{"formula": "ZnV₂O₆ (zinc metavanadate)", "sg": "C2, no. 5", "case": "strained +1.8% in shear between [010] and [001]", "xc": "HSE06", "calculated smallest direct gap [eV]": 4.185, "lab value": "unstrained ZnV2O6 (C2/m): smallest direct gap = 2.6 eV (powder, diffuse reflectance)"}
{"formula": "InPS₄", "sg": "I222, no. 23", "xc": "r2SCAN0", "calculated smallest direct gap [eV]": 4.273, "lab value": "InPS4 (I-4): band gap = 3.44 eV"}
{"formula": "Sr₃AsCl₃", "sg": "Pm3̄m, no. 221", "xc": "HSE06", "calculated smallest direct gap [eV]": 2.456}
{"formula": "Ga₃AlP₂As₂", "sg": "Fmm2, no. 42", "xc": "r²SCAN", "calculated smallest direct gap [eV]": 1.746}
{"formula": "InAuI₂", "sg": "C2/m, no. 12", "case": "uniaxially strained by +1% along [100], zero transverse strain", "xc": "PBEsol+D3(BJ)+SOC", "calculated smallest direct gap [eV]": 1.090}
{"formula": "Cs₂SrMg₂S₄", "sg": "C2/m, no. 12", "xc": "GGA-PBEsol", "calculated smallest direct gap [eV]": 2.747}
{"formula": "Al₂In₃P₄Sb", "sg": "R3m, no. 160", "xc": "HSE06", "calculated smallest direct gap [eV]": 0.256}
{"formula": "SrNa₆F₈", "sg": "R3̄, no. 148", "case": "same cell size and shape as SrAg₆F₈", "xc": "B3LYP", "calculated smallest direct gap [eV]": 7.564}
{"formula": "Cs₂CdSnI₆", "sg": "Fm3̄m, no. 225", "xc": "HSE06", "calculated smallest direct gap [eV]": 1.992}
{"formula": "MgZn₃Se₃Te", "sg": "P3m1, no. 156", "case": "biaxially strained by -0.5% in the (112̄0) plane", "xc": "r²SCAN", "calculated smallest direct gap [eV]": 1.098}
{"formula": "Cd₂GeSiN₄", "sg": "I4̄, no. 82", "case": "same cell size and shape as Zn₂GeSiN₄", "xc": "PBEsol+U", "calculated smallest direct gap [eV]": 2.369}
{"formula": "FrPb₂F₅", "sg": "I4/mmm, no. 139", "xc": "HSE06", "calculated smallest direct gap [eV]": 4.875, "hole mass (harmonic mean over directions) [m_e]": 0.707, "elastic constant C11 [GPa]": 87.83, "elastic constant C12 [GPa]": 33.37, "elastic constant C13 [GPa]": 3.49, "elastic constant C33 [GPa]": 14.56}